Simulation summary

[HSE06@PBE] HfZrO4 (P21/m), (010) surface, 7.1 Å film: ionization potential (IP) = 7.0 eV
[HSE06@PBE] InGa2PAs2(100) slab (Imm2, No. 44), 8.1 Å film: CBM depth below vacuum = 3.7 eV
[LDA] GaP(0001) slab (R-3m, No. 166), 6.4 Å film (remark: doubtful: it includes the strain energy of another functional's geometry): surface formation energy = 1.2 J/m² [experiment: GaP (F-43m): surface energy = 2 J/m² (single crystal, (111) face, indentation bend fracture)]
[PBE] Zr2Ti2NbN5(100) slab (C2/m, No. 12), 18.2 Å film: electron work function = 4.1 eV
[r²SCAN+D3(BJ)-ATM] zinc blende SiC, substitutional Ga on the Si site, 1 in 27: energy of substitution = 2.7 eV
[PBE] hexagonal Na3P (P63/mmc, No. 194): cell volume per atom = 24 Å3/atom [experiment: volume = 23.32 Å³/atom (165 K, diffraction)]
[PET-OMAD-S (machine-learned potential)] Pb6Te2SSe3 (Cm, No. 8): transverse sound velocity vt of the polycrystalline aggregate = 1.452 km s⁻¹, elastic Debye temperature θD = 155.2 K
[PBEsol] LaSO (Cmce, No. 64): E_f = -2.7 eV atom⁻¹